Q: What does DFT-HSE06 give for monoclinic Pd5Ag2 (C2/c, #15) (remark: doubtful: it includes the strain energy of another functional's geometry)?
A: The formation energy is -0.04 eV/atom.

In the lab, TcCl3 (C2/m) shows a volume of 21.35 Å³/atom (100 K, diffraction).
Task: estimate the rVV10 result for β-technetium trichloride.
Answer: volume 21.7 Å³/atom

Q: What does DFT-r2SCAN give for a (110)-oriented tetragonal HfAu5Zn4 surface (P4/mmm, #123) (film thickness 8.8 Å)?
A: The theoretical band gap is 0.00 eV.

Q: What does DFT-r2SCAN give for tetragonal Ga4SiGeTe2 (I-4, #82)?
A: The transverse speed of sound in a polycrystal is 2.613 km/s and the elastic Debye temperature is 290.7 K.

Q: What does Hartree-Fock give for substitutional Tl on the Hg site (TlHg) in monoclinic Mg2HgSe3 (Cc, #9) (1/6 substitution) (remark: doubtful)?
A: The net spin moment of the cell is 1 μB.

Task: estimate the DFT-HSE06 result for a neutral vacancy on the Ge sublattice (VGe) in rhombohedral Ba4SiGe (R-3m, #166) (24-atom simulation cell).
Answer: net spin moment of the cell 2 μB and largest spin moment on one atom 0.091 μB

Task: estimate the DFT-HSE06 result for substitutional Li on the In site (LiIn) in φ-AgIn2 (1/16 substitution).
Answer: density of states within about 0.4 eV of the Fermi level 0.341 states/eV per atom

Q: What does r2SCAN+SOC give for monoclinic Zn6S5Se (C2, #5) (remark: doubtful: it includes the strain energy of another functional's geometry)?
A: The formation energy is -0.97 eV/atom.

Task: estimate the DFT-r2SCAN result for a (100)-oriented monoclinic Ca2ZnNAs surface (P21/m, #11) (film thickness 19.0 Å).
Answer: surface energy 0.80 J/m2

Task: estimate the SOGGA result for a (110)-oriented tetragonal YSc2Ir3 surface (P4/mmm, #123) (film thickness 9.2 Å) (remark: doubtful: it includes the strain energy of another functional's geometry).
Answer: surface energy 1.97 J/m2

Q: What does HLE16 give for a sheet of Ga2TeSe (P63mc) (1 layer) (remark: doubtful)?
A: The ionization potential is 7.15 eV.

Q: What does DFT-r2SCAN give for the (110) surface of TaRuO4 (I41md) (9.6 Å film)?
A: The magnetic moment is 0.17 μB/atom.

Q: What does DFT-HSE06 give for monoclinic Cu3InP2O8 (C2/m, #12)?
A: The volume is 11.6 Å³/atom.

Q: What does DFT-HSE06 give for the (11-20) surface of CaSb (R3m) (9.7 Å film)?
A: The electron affinity is 3.64 eV.

Q: What does OFR2 give for Ni substituting for Pt (site 4 of 4) in V2Pt9Au (P4/mmm) (1 in 18) (remark: doubtful: it includes the strain energy of another functional's geometry)?
A: The substitution energy is 0.20 eV.

Task: estimate the PBEsol+DMFT result for a neutral Ca-on-Fe antisite (CaFe) in monoclinic CaFeO2Cl (C2/m, #12) (30-atom simulation cell) (remark: not the ground state).
Answer: largest lasting moment of a d shell in the paramagnet 4.676 μB and largest instantaneous moment of a d shell 4.706 μB